When tetragonal zirconium oxysulfide (-0.75% biaxial strain in the (001) plane) is calculated with PBE (remark: without LO-TO splitting), the highest zone-center phonon is 560 cm-1.
When MgCd2S2Se [P3m1] is calculated with SevenNet-l3i5 (machine-learned potential), the volume is 26.4 Å³/atom.
When ZnO (zincite, P63mc) is measured, the formation enthalpy is -348.28 kJ/mol (298 K). We ran PBE+D3(BJ) on rock-salt zinc oxide and found that its formation energy is -1.32 eV/atom.
We ran PBE on ordered Hf0.5Zr0.5O2 [Pmn21, #31] (at 2 GPa) (remark: doubtful) and found that its electron effective mass is 1.02 m_e.
When YPtMg [P-62m, #189] is calculated with PBEsol, the density of states within about 0.2 eV of the Fermi level is 0.749 states/eV per atom.
When B5P3As2 [R3m] (-1.5% uniaxial strain along [0001]) is calculated with LDA, the energy relative to the unstrained cell is 3.402 meV/atom and the uniaxial stress, positive in tension is -6.074 GPa.
When ordered Ge0.8Sn0.2 [I-4m2, #119] is calculated with PBEsol (remark: without LO-TO splitting), the highest zone-center phonon is 262 cm-1.
When MoSiC2 [P-4m2, #115] (+1% biaxial strain in the (001) plane) is calculated with r²SCAN, the calculated band gap is 0.00 eV.
When Ag2CuSn [Pmm2, #25] (-1.6% biaxial strain in the (001) plane) is calculated with PBEsol, the volume is 16.7 Å³/atom.
We ran r2SCAN+SOC on TaAlB4 [Pmmm] and found that its density of states at the Fermi level is 0.189 states/eV per atom.
We ran EAM (force field) on L12 MgAg3 (+1.5% biaxial strain in the (001) plane, other dimensions held) (remark: without LO-TO splitting) and found that its highest zone-center phonon is 260 cm-1.
When Ga4B3Sb7 [R3m, #160] is calculated with PET-OMat-S (machine-learned potential) (remark: without LO-TO splitting), the highest zone-center phonon is 553 cm-1.
When ordered AlSb0.75P0.25 [P-43m, #215] (+1% uniaxial strain along [111]) is calculated with PBEsol (remark: doubtful), the static dielectric constant is 13.1.
Measurements on CrN (Fm-3m) find a bulk modulus of 257 GPa (powder, 300 K, synchrotron X-ray diffraction in a large-volume press). We ran PET-OMat-S (machine-learned potential) on rock-salt chromium nitride (remark: not the ground state) and found that its bulk modulus is 201 GPa.
When Cs2AuF4 [I4/mmm] (-1.2% biaxial strain in the (001) plane) is calculated with PBEsol, the lattice constant a is 4.629 Å, the lattice constant c is 13.92 Å, the density is 5.997 g/cm³, the mean distance to the nearest neighbour is 2.397 Å, the shortest distance from Au to its first shell of neighbours is 2.095 Å and the longest distance from Au to its first shell of neighbours is 2.315 Å.
We ran PW91 on GaB2N2Sb [Cm, #8] and found that its calculated band gap is 0.18 eV.
We ran PBE on Y2GeSnO7 [Cm, #8] (-0.75% biaxial strain in the (010) plane) and found that its lattice constant a is 6.864 Å, its lattice constant b is 9.518 Å, its lattice constant c is 5.238 Å, its density is 4.765 g/cm³, its mean distance to the nearest neighbour is 1.921 Å and its shortest distance from Ge to its first shell of neighbours is 1.748 Å.
We ran r²SCAN on Y2Al3B3N8 [Pm, #6] and found that its hole mass (harmonic mean over directions) is 1.525 m_e.
We ran PBE on LiNiPO4 (lithium nickel phosphate) [R-3, #148] and found that its formation energy is -1.84 eV/atom.
We ran MACE-MPA-0 (machine-learned potential) on SnCdTe2 [R-3m] and found that its volume is 30.7 Å³/atom.
We ran optB88-vdW on GeSn2N4 [P21/m, #11] and found that its calculated band gap is 0.57 eV.
Experiment gives SnO2 (P42/mnm) a band gap of 3.7 eV (n-type). When rutile SnO2 [P42/mnm] (+1.5% uniaxial strain along [001]) is calculated with HSE06@PBE, the calculated smallest direct gap is 2.234 eV.
When W3MoSe8 [Imm2] (+1% biaxial strain in the (001) plane) is calculated with PBE+D3(BJ), the lattice constant a is 3.313 Å, the lattice constant b is 25.79 Å, the lattice constant c is 5.668 Å, the density is 8.771 g/cm³, the mean distance to the nearest neighbour is 2.532 Å and the shortest distance from Se to its first shell of neighbours is 2.528 Å.
When TiMoAl [F-43m] is calculated with PBEsol, the volume is 18.4 Å³/atom.